DFT results

According to PBE, monoclinic La₄O₉Y₂ [C2/m, no. 12] ((001) biaxial strain, ε = +1.6%) has a total energy per atom referenced to zero strain of 1.865 meV atom⁻¹ and an average in-plane stress (σ_xx + σ_yy)/2 (tensile > 0) of 1.199 GPa.
According to PBEsol, hexagonal PbSnSr [P6₃/mmc, no. 194] (fixed SrGaSn cell) has a DOS near E_F (about ±0.4 eV) of 0.291 states/eV per atom.
At the LDA level, hexagonal Al₆MoNb [P-6m2, no. 187] shows a DOS near E_F (about ±0.2 eV) of 0.607 states/eV per atom.
According to PBE+D3(BJ), hexagonal GaInSe₂ [P-6m2, no. 187] has an elastic stiffness coefficient c33 of 38.75 GPa and an elastic stiffness coefficient c44 of 8.95 GPa.
According to rev-vdW-DF2, Ge2SSe [Pmn21] (+3% biaxial strain in the (010) plane) has a lattice parameter along the a axis of 3.899 Å, a b of 21.31 Å, a c lattice constant of 4.495 Å, a density of 4.558 g cm⁻³, an avg. NN distance r_NN of 2.505 Å and a distance from germanium to the closest atom in its first coordination shell of 2.435 Å.
At the PBEsol level, rhombohedral CHf₃N₄Nb₂ [R-3m, no. 166] (+3.6% shear, axes [1-100] and [0001]) shows a DOS near E_F (about ±0.2 eV) of 0.341 states/eV per atom, a total energy per atom referenced to zero strain of 9.903 meV atom⁻¹ and a tangential stress of 7.934 GPa.
At the MACE-MPA-0 (machine-learned potential) level, rhombohedral Mg₄O₇Zn₃ [R3m, no. 160] shows a mean atomic volume of 9.9 Å³ per atom.
According to PBE, α-Sn [Fd-3m] has a Hill shear modulus of 21.17 GPa, a modulus of elasticity (Hill average) of 53.22 GPa, an elastic stiffness coefficient c11 of 56.71 GPa, an elastic stiffness coefficient c12 of 26.38 GPa, an elastic stiffness coefficient c44 of 26.48 GPa and a Poisson's ratio (Voigt–Reuss–Hill average) of 0.257. Experiment gives it a C11 of 69 GPa (cubic, single crystal), a C12 of 29.3 GPa (gray tin) and a C44 of 36.2 GPa (gray tin, 300 K). Experiment gives Sn (I41/amd) a Young's modulus of 55 GPa (polycrystal, rolled). Experiment gives Sn (tetragonal, I41/amd) a Poisson's ratio of 0.33 (298 K). Experiment gives Sn (β (tetragonal), I41/amd) a shear modulus of 20.6 GPa.
At the PET-OMAD-S (machine-learned potential) level, orthorhombic AsInPSb [Pmm2, no. 25] ((010) biaxial strain, ε = +0.75%) shows a total energy per atom referenced to zero strain of 0.762 meV atom⁻¹ and an average in-plane stress (σ_xx + σ_yy)/2 (tensile > 0) of 0.646 GPa.
According to PBEsol, hexagonal Al₂O₅Zn₂ [P6₃/mmc, no. 194] has a directional harmonic mean hole mass ⟨1/m_h*⟩⁻¹ of 1.139 m_e.
At the HSE06@PBE level, trigonal CdS₂Zn [P3m1, no. 156] (-2.4% axial strain in the [0001] direction) shows a computed minimum direct band gap of 2.545 eV.
At the PW91 level, a two-dimensional crystal of BiSbSnTe₄ (biaxially strained in plane by +1.5%) shows an electron effective mass m* of 0.10 m_e.
At the r2SCAN+D3(BJ) level, trigonal Bi₂Sb₄Te₉ [P-3m1, no. 164] shows a mean atomic volume of 33.4 Å³ per atom.
According to PBEsol, trigonal Al₃As₂Sb [P3m1, no. 156] has a formation energy of -0.29 eV/atom.
According to PBEsol, Zn4As3 [R-3m] has a density of 6.587 g cm⁻³, an avg. NN distance r_NN of 2.557 Å, a lattice parameter along the a axis of 3.752 Å, a c lattice constant of 30.17 Å and a first-shell ⟨d⟩ at the Zn site of 2.594 Å.
According to r²SCAN, SrSc2NbO6 [R32] has a computed bandgap of 0.00 eV.
At the vdW-DF-C09 level, luzonite AlAs₄Ga₃ [P-43m, no. 215] shows a lowest optical phonon frequency at Γ (imaginary shown as negative) of 67.35 cm-1.
At the PBE level, tetragonal CoFe₂Ni [P4/mmm, no. 123] (+1% axial strain in the [001] direction) shows a magnetic moment of 1.92 μ_B/atom.
According to MACE-MPA-0 (machine-learned potential), Sc2GaAlO6 [Cm] has a bulk modulus K of 123 GPa.
At the PBE level, TaCoAs [Pnma] shows a largest local magnetic moment (spin contribution) of 0.000 Bohr magnetons.
At the PBE+D3(BJ) level, Mo3SnS5Se3 [P3m1] (-1% uniaxial strain along [11-20]) shows an average Poisson strain of 0.198 %.
According to PBE, MgTiO3 [C2/m] has an electron effective mass m* of 3.00 m_e.
At the r²SCAN level, K2AgSbBr6 [Fm-3m] (at 1 GPa) shows a mean atomic volume of 33.3 Å³ per atom.
According to MACE-MPA-0 (machine-learned potential), hexagonal C₂SiTa [P6₃mc, no. 186] has a mean atomic volume of 12.5 Å³ per atom.
At the PBE level, rhombohedral As₂CoSi₂Zn [R3m, no. 160] shows a mean atomic volume of 16.7 Å³ per atom.
According to PBE+D3(BJ), rhombohedral As₂PbSi [R3m, no. 160] ((0001) biaxial strain, ε = +0.75%) has a mean atomic volume of 28.6 Å³ per atom.
According to PET-MAD-S 1.6 (machine-learned potential), rhombohedral C₂MoN₃Ti₄ [R3m, no. 160] (remark: without LO-TO splitting) has a highest Γ-point phonon frequency of 646 cm-1.
According to LDA, KBr [Pm-3m] (at 2 GPa) (remark: without LO-TO splitting) has a highest Γ-point phonon frequency of 129 cm-1. Measurements on KBr (Fm-3m) find a highest zone-centre phonon of 115 cm⁻¹ (film, far-infrared transmission).
At the PBEsol level, orthorhombic SiSn [Imm2, no. 44] shows a lattice parameter along the a axis of 4.219 Å, a b of 4.248 Å, a c lattice constant of 29.96 Å, a density of 4.538 g cm⁻³, an avg. NN distance r_NN of 2.561 Å and a distance from silicon to the closest atom in its first coordination shell of 2.442 Å.
According to PET-OMat-S+D3(BJ) (machine-learned potential), tetragonal Ga₂N₅Sc₃ [I4/mmm, no. 139] has a mean atomic volume of 10.7 Å³ per atom.
According to PBEsol, AlBNAs [R3m] has a lowest optical phonon frequency at Γ (imaginary shown as negative) of 151.2 cm-1.
According to rev-vdW-DF2, monoclinic CdCl₄Co [C2/m, no. 12] ((100) biaxial strain, ε = +2.4%) has a longest Co bond length in the first coordination shell of 2.478 Å and a strain perpendicular to the (100) plane of -2.043 %.